Simulation summary

compound & symmetry & case & theory & result & expt. \\
\hline
hexagonal NbB$_2$ & - & - & DFT-PBE & N(E) within ~0.2 eV of E$_F$ 0.341 states/eV per atom; mean Fermi velocity ⟨v$_F$⟩ 8.164 10⁵ m/s & - \\
ZnAg$_2$Mg & Fm-3m, no. 225 & - & DFT-PBEsol & N(E) within ~0.2 eV of E$_F$ 0.259 states/eV per atom; mean Fermi velocity ⟨v$_F$⟩ 13.42 10⁵ m/s; shear modulus (VRH average) 28.14 GPa; modulus of elasticity (Hill average) 76.66 GPa; stiffness matrix element C11 103.1 GPa; stiffness matrix element C12 87.37 GPa & - \\
Ir & - & +3.6% shear deformation between [001] and [110] & DFT-PBE & N(E) within ~0.2 eV of E$_F$ 0.967 states/eV per atom; mean Fermi velocity ⟨v$_F$⟩ 7.481 10⁵ m/s; direction-averaged Drude plasma frequency 10.40 eV; ρ × λ (directional average) 3.728 10⁻¹⁶ Ω m²; E$_{strained}$ − E$_{unstrained}$ 15.27 meV per atom; τ$_{shear}$ 9.433 GPa & Ir (Fm-3m): product of resistivity and mean free path 3.8 10⁻¹⁶ Ω m² (film, 295 K, by Fuchs' model, Fuchs-Sondheimer fit of resistivity against thickness) \\
NiRu2Al & F-43m & - & DFT-PBE & N(E) within ~0.2 eV of E$_F$ 1.198 states/eV per atom; mean Fermi velocity ⟨v$_F$⟩ 1.618 10⁵ m/s & - \\